Simulation summary

crystal  symmetry  system  method  remark  result  observed
LiFe6SnGe3  R3m  (0001) in-plane biaxial strain of -1.6%  DFT (PBEsol)  -  perpendicular strain ε_⊥ along the (0001) normal 1.312 %  -
ordered Al2Hf0.5Ti0.5O5  Amm2  -  r2SCAN meta-GGA  doubtful  conduction-band effective mass 4.04 m_e  -
Li2RhScO4  P-3m1  under 5 GPa  SevenNet-0+D3(BJ) (machine-learned potential)  -  V/N 12 Å3/atom  -
Zr2VN  P6_3/mmc  -  r2SCAN meta-GGA  -  net magnetization 0.5 μB/atom  -
Ni3Au  R-3m  shear strain of +1.5% between the [1-100] and [11-20] directions  DFT (PBEsol)  -  D(E) averaged from about 0.2 eV below to about 0.2 eV above E_F 1.503 states/eV per atom; mean Fermi velocity ⟨v_F⟩ 2.309 10⁵ m/s; spin polarisation near the Fermi level -75.39 %; maximum site-projected spin moment 0.665 μB; E_strain 0.646 meV atom⁻¹; shear stress 1.118 GPa  -
NiAs-type SnCu  -  +0.5% [0001] uniaxial strain  DFT (PBEsol)  without LO-TO splitting  ω_max(Γ) 232 1/cm  -
CaCdS2O8  Amm2  +1.2% uniaxial strain along [100]  DFT-LDA  -  calculated minimum direct energy gap 3.850 eV  -
LiAgSn2  P-3m1  -  DFT (PBE)  -  cell parameter a 4.448 Å; unit-cell parameter c 5.456 Å; calculated density 6.257 g/cm³; mean nearest-neighbour distance 2.782 Å; smallest first-neighbour distance of silver 2.728 Å; d_max from Ag to its first coordination shell 2.837 Å  -
layered Li2MnO3  C2/m  +1.6% uniaxial strain along [010], other dimensions held  PBE+U  -  calculated bandgap 2.6 eV  unstrained Li2MnO3 (C2/m): optical gap 2.03 eV (roughly, at an unstated temperature, from the optical absorption edge)
c-boron phosphide  -  +1.5% [111] uniaxial strain  PET-OMat-S (machine-learned potential)  -  V/N 12 Å3/atom  unstrained BP (F-43m): volume 11.68 Å³/atom (diffraction)
niobium(V) oxide (Nb2O5)  Pmmn  -  r2SCAN meta-GGA  -  hole conductivity effective mass (directional harmonic mean) 2.138 m_e  -
brucite-type H2NiO2  -  (0001) in-plane biaxial strain of +1.5%  r2SCAN+rVV10  -  V/N 8 Å3/atom  unstrained H2NiO2 (P-3m1): volume 7.80 Å³/atom (293 K, diffraction)
RuCuAl12  Amm2  under 2.5 GPa  PET-OMat-S (machine-learned potential)  without LO-TO splitting  ω_max(Γ) 432 1/cm  -
Na2BiSbO4  C2  ordered C2 structure with 67% unlike-atom pairs  PBEsol+D3(BJ)  doubtful: it relaxed to a cell whose proportions differ from the given one's by over 8%  V/N 14 Å3/atom  -
SrCa3V2O9  P-3m1  -  PBE+U  -  V/N 14 Å3/atom  -
Nb2CoNiSi2  R-3m  using the W2CoNiSi2 cell parameters  DFT-LDA  -  D(E) averaged from about 0.2 eV below to about 0.2 eV above E_F 0.939 states/eV per atom  -
InGaAsBi  Pmm2  +2.4% biaxial strain in the (100) plane, other dimensions held  DFT (PBE)  -  D(E) averaged from about 0.2 eV below to about 0.2 eV above E_F 0.156 states/eV per atom; E_strain 9.762 meV atom⁻¹; mean in-plane stress σ_∥ (positive = tensile) 1.950 GPa  -
ordered Zr0.25Hf0.75O2  P2/m  -  DFT (PBEsol)  -  calculated minimum direct energy gap 3.802 eV  -
CrTiZrN3  Imm2  (001) in-plane biaxial strain of +2%  DFT (PBE)  -  d_max from Cr to its first coordination shell 2.243 Å; perpendicular strain ε_⊥ along the (001) normal -1.463 %  -
Ge2BiIn3S8  C222  -  DFT (PBE)  -  D(E) averaged from about 0.4 eV below to about 0.4 eV above E_F 0.129 states/eV per atom  -
ScGe2SbTe5  P3m1  +3% biaxial strain in the (0001) plane  GLLB-SC  -  calculated minimum direct energy gap 0.649 eV  -
Mg6SnP  Amm2  -  DFT-LDA  doubtful  D(E) averaged from about 0.2 eV below to about 0.2 eV above E_F 0.328 states/eV per atom  -
Mg2CeLa  Fm-3m  -  DFT (PBEsol)  -  cell parameter a 7.697 Å; calculated density 4.772 g/cm³; mean nearest-neighbour distance 3.333 Å; smallest first-neighbour distance of magnesium 3.333 Å; d_max from Mg to its first coordination shell 3.333 Å  -
Hf3Nb5N8  Pmm2  -  PET-OMat-S (machine-learned potential)  -  shear modulus (VRH average) 156.8 GPa; aggregate Young's modulus Y (VRH) 399.6 GPa; VRH Poisson's ratio 0.275; polycrystalline longitudinal sound velocity 6.992 km s⁻¹; polycrystalline shear wave velocity 3.898 km s⁻¹; Debye temperature from elastic constants 577.8 K  -
rock-salt barium sulfide  -  (001) in-plane biaxial strain of +1.5%  r2SCAN meta-GGA  doubtful  conduction-band effective mass 0.44 m_e  -
Zr2NTe  Pmm2  -  LAK  doubtful  mean Fermi velocity ⟨v_F⟩ 3.131 10⁵ m/s  -
Mo2PtNi  P2/m  -  DFT (PBE)  -  calculated density 12.74 g/cm³; mean nearest-neighbour distance 2.671 Å; cell parameter a 4.538 Å; unit-cell parameter b 2.819 Å; unit-cell parameter c 4.748 Å; ∠(a, c) of the conventional cell 107.0 deg  -
Ca2ScNbO6  Pmm2  -  DFT (PBEsol)  doubtful  conduction-band effective mass 0.95 m_e  -
ordered Hg0.25Zn0.75S0.5Te0.5  P3m1  biaxially strained by -1.5% in the (0001) plane, cell otherwise fixed  DFT (PBEsol)  -  mean nearest-neighbour distance 2.435 Å; smallest first-neighbour distance of mercury 2.477 Å; d_max from Hg to its first coordination shell 2.738 Å  -
K2GaBO4  F-43m  -  DFT (PBEsol)  -  V/N 13 Å3/atom  -
sodium germanate (Na2GeO3)  Cmc2_1  (001) in-plane biaxial strain of +0.75%  DFT (PBE)  -  conduction-band effective mass 0.43 m_e  -
rock-salt TiN  Fm-3m  -  DFT (PBE)  -  cell parameter a 4.251 Å; calculated density 5.349 g/cm³; mean nearest-neighbour distance 2.126 Å  a = 4.24 Å (fcc, bulk), density 5.43 g/cm³ (face-centred cubic)